Simulation summary

compound & symmetry & system & theory & remark & result & measured \\
\hline
ZrO$_2$ (polar orthorhombic, Pca2_1) co-doped with Al on 6.25% and Gd on 6.25% of cation sites, with charge-compensating vacancies on 3.12% of the O sublattice & - & no applied stress, one SQS realization with cell contents Zr$_{28}$Al$_2$Gd$_2$O$_{62}$ & GGA-PBEsol & not checked against measurements; a more distorted form of the stress-free polar phase is lower & a lattice parameter 5.270 angstrom; unit-cell dimension along the b axis 5.065 angstrom; c-axis lattice parameter 5.083 angstrom & - \\
polar orthorhombic (Pca21) Hf0.5Zr0.5O2 with Al on 6.25% of the cation sites, compensating vacancies on 1.56% of the O sites and uncompensated vacancies on 3.12% of the O sites & - & stress-free, one quasi-random Hf15Zr15Al2O61 cell & r²SCAN & not checked against measurements & a lattice parameter 5.235 angstrom; unit-cell dimension along the b axis 5.021 angstrom; c-axis lattice parameter 5.049 angstrom & - \\
perovskite-phase SrTiO$_3$ with Zn occupying 1 of the Sr sites in 4 formula units & - & stress-free, space group Pm, pseudocubic axes a ≤ b ≤ c & GGA-PBEsol & not checked against measurements & unit cell parameter a 3.808 angstrom; length of lattice vector b 3.841 angstrom; c-axis lattice constant 3.994 angstrom; volume per formula unit 58.38 Å³; average bond angle at anions shared by neighboring octahedra 156.6 deg; maximum angular distortion of the unit cell from 90° 1.9 deg & - \\
layered hexagonal (held flat) AlN with Ga on 83.3% of the cation sites & - & stress-free, one quasi-random Ga40Al8N48 cell & r²SCAN & - & a lattice parameter 3.299 angstrom; c-axis lattice parameter 4.653 angstrom & - \\
Au$_3$Cd$_5$ & I4/mcm, #140 & - & r²SCAN & - & unit-cell parameter a 10.800 angstrom; c-axis lattice parameter 5.427 angstrom & a = 10.728, c = 5.352 Å (diffraction) \\
Sc-doped wurtzite GaN with Sc on 50% of cation sites & - & (0001) film, +3% biaxial strain, one Ga$_{24}$Sc$_{24}$N$_{48}$ SQS & DFT-LDA & not checked against measurements & a lattice parameter 3.459 angstrom; c-axis lattice parameter 4.708 angstrom & - \\
zinc blende Al$_{0.83}$Sc$_{0.17}$N doped with 2.08% La on the cation sites & - & no applied stress, one SQS realization with cell contents Al$_{39}$Sc$_8$LaN$_{48}$ & r2SCAN+rVV10 & not checked against measurements & a lattice parameter 4.472 angstrom & - \\
Gd-substituted AlN in the layered hexagonal phase, kept flat, with Gd at 8.33% cation-site occupancy & - & ε$_{xx}$ = ε$_{yy}$ = -3% referred to the wurtzite phase's (0001) plane, one SQS realization, Al$_{44}$Gd$_4$N$_{48}$ & r2SCAN+rVV10 & not checked against measurements & a lattice parameter 3.074 angstrom; c-axis lattice parameter 5.351 angstrom & - \\
Hf-doped anatase TiO$_2$ (6 Hf replacing Ti per 8 f.u.) & - & stress-free C2/m structure, one SQS configuration, indexed on the ideal anatase cell with a ≤ b & DFT-LDA & not checked against measurements & unit cell parameter a 3.901 angstrom; length of lattice vector b 3.902 angstrom; c-axis lattice constant 10.250 angstrom; volume per formula unit 39.00 Å³; maximum angular distortion of the unit cell from 90° 0.2 deg & - \\
Mg+Hf co-substituted GaN in the zinc blende structure (cation site fractions: Mg 16.7%, Hf 16.7%) & - & no applied stress, one SQS realization with cell contents Ga$_{32}$Mg$_8$Hf$_8$N$_{48}$ & DFT-LDA & not checked against measurements & a lattice parameter 4.561 angstrom & - \\
zinc blende GaN doped with 2.08% B on the cation sites & - & no applied stress, one SQS realization with cell contents Ga$_{47}$BN$_{48}$ & r2SCAN+rVV10 & not checked against measurements & a lattice parameter 4.471 angstrom & - \\
Ruddlesden-Popper Ca2TiO4 & - & (001) film at -2% biaxial strain, space group Pbca, the ideal Ruddlesden-Popper cell's axes a ≤ b & DFT-LDA & not checked against measurements & unit cell parameter a 3.697 angstrom; length of lattice vector b 3.697 angstrom; c-axis lattice constant 11.963 angstrom; volume per formula unit 81.77 Å³; average bond angle at anions shared by neighboring octahedra 153.5 deg & - \\